First-principles data

Task: estimate the DFT (PBEsol) result for CaAlSiO₄F [#15].
Answer: volume 10.8 Å³/atom
In the lab, it shows a volume of 10.76 Å³/atom (diffraction).

Q: What does r2SCAN+SOC give for Sc₂TiNbGe₂ [#115]?
A: The density of states within about 0.4 eV of the Fermi level is 0.687 states/eV per atom.

Task: estimate the WC result for a neutral Vac_Sb center (site 1 of 2) in Sc₄Sb₃Te [#65] (supercell size: 32 atoms, reference: pure elements) (remark: doubtful: it includes the strain energy of another functional's geometry).
Answer: defect formation energy 3.48 eV

Q: What does DFT (PBEsol) give for LiNbRhIn [#216]?
A: The shear modulus (Hill average) is 71.26 GPa, the Young's modulus (Hill average) is 185.0 GPa, the elastic constant C11 is 215.1 GPa, the elastic constant C12 is 121.5 GPa, the elastic constant C44 is 94.49 GPa and the Poisson's ratio (Hill average) is 0.298.